First-principles data

Crystal	Symmetry	System	experimental value	Theory	Remark	Result
La2VPt3Si4	#115	silicon-site aluminum (site 2 of 3), on 1 of 16 sublattice sites	-	HSEsol	-	N(E) within ~0.4 eV of EF 0.354 states/eV per atom; spin polarization near the Fermi level -3.31 %; total spin moment ms of the cell 10.31 μB; largest atomic spin magnetic moment 2.310 μB
Zr5Ni2	#2	-	-	OFR2	-	N(E) within ~0.4 eV of EF 1.153 states/eV per atom
La2Y3LuO9	#156	-	-	DFT-HSE06	-	calculated maximum gap around the Fermi energy 5.536 eV; calculated occupied-unoccupied gap 5.536 eV
Sr2Au6AgZn	#12	neutral hydrogen at an interstitial site, pure-element reservoirs, 30-atom supercell	-	PET-OMat-S (machine-learned potential)	-	E_f 0.43 eV
Rb4CuSi2O7	#2	neutral oxygen vacancy (site 3 of 4), 28-atom simulation cell	-	PBEsol+DMFT	-	maximum long-time d-shell magnetic moment in the paramagnetic phase 0.843 μB; largest instantaneous d-electron local moment 0.938 μB
AgZnPO4(100) slab	#82	d_slab = 12.8 Å	-	HSEsol	-	conduction band minimum below the vacuum level 4.36 eV
Ti2NbSb	P4/mmm	(110) surface, 12.2 Å film	-	DFT (LDA)	doubtful: it includes the strain energy of another functional's geometry	surface energy per unit area 1.64 J/m²
Zr8Si	I4/mmm	-	-	mBEEF	-	N(E) within ~0.2 eV of EF 0.961 states/eV per atom
Nb2Se	#129	-	-	rev-vdW-DF2	-	N(E) within ~0.2 eV of EF 0.654 states/eV per atom
W2V2S5Te3	#6	-	-	r²SCAN+D3(BJ)	-	length of lattice vector a 5.707 Å; b lattice parameter 3.287 Å; lattice parameter c 13.28 Å
RuNi6Zn	#123	neutral ruthenium vacancy, pure-element reservoirs, 32-atom supercell	-	DFT-PBEsol	doubtful: the cells may be in different spin or electronic states, so their differences needn't come from the stated change	E_f 1.19 eV
Mg3Au4Zn	P4/mmm	(110) surface, 4.6 Å film	-	rev-vdW-DF2	-	N(E) within ~0.2 eV of EF 0.374 states/eV per atom
NbOBr2	#2	2D slab, 1 monolayer	-	rev-vdW-DF2	doubtful	directionally averaged hole effective mass (harmonic mean) 7.446 m₀
Ag2O3	Fdd2	In substituting for Ag, 25% In	-	AM05	-	calculated maximum gap around the Fermi energy 0.492 eV; calculated occupied-unoccupied gap 0.492 eV
La3YO6	#148	lanthanum-site calcium, on 1 of 12 sublattice sites	-	vdW-DF-C09	-	total spin moment ms of the cell 0.951 μB; largest atomic spin magnetic moment 0.093 μB
Y3Sc4N7	#71	nitrogen-site carbon (site 3 of 4), on 1 of 14 sublattice sites	-	DFT-r2SCAN	-	length of lattice vector a 3.324 Å; b lattice parameter 4.680 Å; lattice parameter c 23.32 Å; ⟨d⟩ from the doped site to its 6 NNs 2.388 Å; atomic volume change ΔΩ/Ω0 0.781 %
IrIn3	Cmcm	(001) surface, 8.7 Å film	-	DFT-PBEsol	-	N(E) within ~0.2 eV of EF 0.499 states/eV per atom
fcc NpH2	-	neptunium-site lanthanum, on 1 of 8 sublattice sites	-	MACE-MPA-0 (machine-learned potential)	not the ground state	substitution energy E_sub -1.24 eV
Ba5Pd2Sn	#69	barium-site potassium (site 3 of 3), on 1 of 20 sublattice sites	-	DFT-PBEsol	-	length of lattice vector a 12.08 Å; b lattice parameter 12.04 Å; lattice parameter c 15.72 Å; ⟨d⟩ from the doped site to its 3 NNs 3.508 Å; atomic volume change ΔΩ/Ω0 -0.298 %
Fe(111) slab	#225	d_slab = 5.9 Å	bulk Fe (Im-3m): band gap 0 eV (a metal, no gap)	DFT-HSE06	-	calculated bandgap energy 0.00 eV
Nb6Ni7	-	thin film exposing the (10-11) face, ~8 Å thick, outermost Nb replaced by Ti	-	DFT-HSE06	-	calculated bandgap energy 0.00 eV
Cd3Se2Te	Cc	(010) surface, 3.8 Å film	-	HISS	-	calculated Eg (direct) 2.864 eV
BGO (Bi4Ge3O12)	-	bismuth-site selenium, on 1 of 8 sublattice sites	-	MS-PBEl	doubtful: it includes the strain energy of another functional's geometry	substitution energy E_sub 4.39 eV
Pt5Ni4Cu(110) slab	#123	d_slab = 3.8 Å	-	DFT-HSE06	-	work function Φ 5.13 eV
trirutile-type MgTa2O6	-	oxygen-site phosphorus (site 2 of 2), on 1 of 24 sublattice sites	-	AK13	-	total spin moment ms of the cell 0.998 μB; largest atomic spin magnetic moment 0.428 μB
LaRu2Ga2B	#123	neutral gallium-on-boron antisite, pure-element reservoirs, 24-atom supercell	-	r²SCAN+D3(BJ)	-	E_f 1.84 eV
Mg2HgZn3Te6	P3m1	-	-	HISS	-	calculated maximum gap around the Fermi energy 1.677 eV; calculated occupied-unoccupied gap 1.677 eV
MgYSc	P4/nmm	(100) surface, 8.4 Å film	-	DFT-r2SCAN	-	work function Φ 3.16 eV
filled beta-Mn-type Mo3Ni2N	-	-	-	vdW-DF3-opt2	-	N(E) within ~0.4 eV of EF 0.637 states/eV per atom
Mg2Cu3Ga	P63/mmc	-	-	DFT-PBEsol	doubtful	N(E) within ~0.4 eV of EF 0.256 states/eV per atom
MgScNi4	#216	neutral magnesium vacancy, 24-atom simulation cell	-	DFT-HSE06	-	N(E) within ~0.4 eV of EF 0.552 states/eV per atom
RbScO2	I-42d	(110) surface, 10.5 Å film	-	DFT-HSE06	-	calculated bandgap energy 3.95 eV